First-principles data

Compound	Space group	expt.	Functional	Remark	Computed band gap [eV]
orthorhombic calcium hafnate	-	-	HSE06	-	6.16
Ruddlesden-Popper barium orthostannate	-	-	HSE06	-	4.46
calcium carbide	C2/m	-	r²SCAN	-	2.96
CaLaRu₂Rh₂	Imm2	-	r²SCAN	-	0.00
Hg₃MnSe₄	P4̄3m	-	r²SCAN	-	0.08
Rb₂Cr₃Mo₃S₆	P6̄	-	r2SCAN+rVV10	-	0.38
Ni₃(SeO₃)₃·H₂O	P1̄	-	r2SCAN+U	-	3.09
Pb₂Tm₂Te₃S₂	R3̄m	-	r²SCAN	4f levels left out	1.48
Zn2AuGaTe4	P-42c	-	r2SCAN+rVV10	-	0.52
layered perovskite Li₂La₂Ti₃O₁₀	-	band gap 3.64 eV (powder)	HSE06	-	3.64
Zn₅Se₄S	R3m	ZnS0.2Se0.8 (P63mc): band gap 2.84 eV (nanostructure, UV-vis absorption edge)	HSE06	-	2.46
K₂LiCoBr₆	Fm3̄m	-	HSE06	-	1.85
LaMn₂Al₂	I4/mmm	-	r²SCAN	-	0.00
Bi₂O₂(NO₂)Cl	Cmm2	-	HSE06	-	3.10
Dy₃PbC	Pm3̄m	-	r2SCAN+rVV10	4f levels left out	0.00
K₂ZnTe₂	Imm2	K2ZnTe2 (Ibam): band gap 3.0 eV (powder, optical)	HSE06	-	1.30